Calculated properties

[HSE06@PBE] Ag2CO3 (P21/m), -0.8% uniaxial strain along [010]: calculated electronic band gap = 1.80 eV [measured: unstrained Ag2CO3 (monoclinic, P21/m): band gap 2.36 eV (powder, UV-vis diffuse reflectance)]
[PBEsol] Sn2TiBiO6 (Fm-3m): E_form = -1.48 eV per atom